Computed values

* 1T-PtSe$_2$ (space group No. 164), under biaxial strain of -1.2% in the (0001) plane: PBE+D3(BJ) lattice parameter a 3.726 Å, c-axis lattice parameter 4.887 Å, density ρ 9.975 g/cc, ⟨d$_{NN}$⟩ 2.518 Å, minimum distance from Pt to its nearest neighbors 2.518 Å, longest Pt–neighbour distance in the first coordination sphere 2.518 Å; vs observed: unstrained PtSe2 (1T bulk, P-3m1): a = 3.727 Å; unstrained PtSe2 (P-3m1): density 9.53 g/cm³
* RuPtGeSi (space group No. 4), under biaxial strain of -1.5% in the (010) plane: PBE lattice parameter a 4.792 Å, lattice parameter b 4.925 Å, c-axis lattice parameter 4.818 Å, density ρ 11.59 g/cc, ⟨d$_{NN}$⟩ 2.516 Å, minimum distance from Pt to its nearest neighbors 2.501 Å